Simulation summary

[LDA] hexagonal Au (space group P6/mmm): volume = 17.7 Å³ per atom [experimental value: Au (Fm-3m): volume 16.88 Å³/atom (293 K, diffraction)]
[PBEsol] tetragonal MnFe4Co4Ni (space group P4mm), ε_[110] = -1.5%, uniaxial: volume = 10.3 Å³ per atom
[HSE06] monoclinic BaSrIr2Rh4In8 (space group P2/m): DOS within ~0.4 eV of EF = 0.401 states/eV per atom
[PBEsol+DMFT] SrTiH4 (space group R-3m), at 8 GPa: maximum PM-phase persistent d-shell moment = 0.420 Bohr magnetons, highest instantaneous on-site magnetic moment of the d electrons = 1.728 Bohr magnetons, mass enhancement m*/m = 1.464
[PET-OMat-S (machine-learned potential)] monoclinic Zr4CoSe8 (space group C2/m) (remark: without LO-TO splitting): highest-frequency Γ mode without LO–TO splitting = 256 cm-1
[LMBJ] rhombohedral Mg3Sc2O6 (space group R3m): electron band mass = 0.91 m_0
[OFR2] tetragonal Ni3Sn (space group I4/mmm): DOS within ~0.2 eV of EF = 0.646 states/eV per atom, Fermi-surface average of vF = 3.916 10⁵ m/s
[PBEsol] Pt2ZrTeSe5 (space group Cm): ΔEf = -0.61 eV/atom
[r²SCAN] rhombohedral AgGaS2 (space group R-3m), +0.75% shear, axes [11-20] and [1-100]: theoretical direct gap Eg,dir = 1.685 eV [experimental value: unstrained AgGaS2 (chalcopyrite, I-42d): band gap 2.75 eV]
[r²SCAN] monoclinic TaNbP2 (space group Pc): ΔEf = -1.06 eV/atom
[LDA] SrMg6As2 (space group P4/mmm), at 3 GPa: volume = 20.7 Å³ per atom
[PBEsol] orthorhombic V6MoFe (space group Cmmm): volume = 12.8 Å³ per atom
[PBEsol] rhombohedral GeZrO3 (space group R3m): frequency of the lowest Γ-point optical mode (negative values denote imaginary frequencies) = 179.4 cm-1, average high-frequency dielectric constant = 5.142, mean long-wavelength refractive index = 2.268, ne − no = -0.123
[EAM (force field)] CoPd7 (space group I4/mmm): elastic constant C44 = 79.59 GPa, VRH Poisson's ratio = 0.373, vL (polycrystal) = 4.855 km/s, transverse elastic wave velocity in the polycrystal = 2.183 km/s, elastic Debye temperature θD = 301.7 K
[r²SCAN] tetragonal Ti2FePt9 (space group P4/mmm) (remark: not the ground state): transverse elastic wave velocity in the polycrystal = 2.473 km/s, elastic Debye temperature θD = 334.6 K
[LDA (VWN)] tetragonal AlMo (space group I41/amd): DOS within ~0.4 eV of EF = 0.370 states/eV per atom